Calculations on CaYNi4 [R-3m] with DFT-r2SCAN yield a magnetic moment of 0.06 μ_B/atom.

Calculations on the (001) Ac2Pd6Si surface [P4mm] with RPBE (remark: on the AcPd side of (001), C next to Ac and Pd, O to Ac) yield a DFT-RPBE CO2 dissociation barrier relative to the adsorbed molecule of 0.92 eV and a DFT-RPBE transition state energy for dissociative chemisorption of CO2 of -0.42 eV.

Calculations on BaTeS3 [Pnma] with DFT-r2SCAN yield a G of 15 GPa and a tensile modulus of 37 GPa.

Calculations on NiRh3 [Pmmn] with DFT-r2SCAN yield a highest magnetic moment on any atom of 1.05 μ_B, a magnetization of 0.68 T, an abs(P(E_F)) of 7 % and a magnetic energy difference ΔE = E_other − E_FM (lowest-energy other order) of 16 meV per magnetic atom.

With DFT-HSE06, we obtain for TiAs2O5 [C2] a formation enthalpy of -1.92 eV/atom.

Calculations on D024 ZrPd3 [P63/mmc] with DFT-r2SCAN yield a volume of 16.0 Å3/atom. Measurements on it find a volume of 15.74 Å³/atom (diffraction).

With DFT-r2SCAN, we obtain for a neutral vacant carbon site in UTaC2 [P63/mmc] a net magnetic moment of the vacancy supercell relative to the pristine supercell of 1.43 μ_B.

With DFT-r2SCAN, we obtain for CaRuAl2 [Cmcm] a magnetic moment of 0.00 μ_B/atom.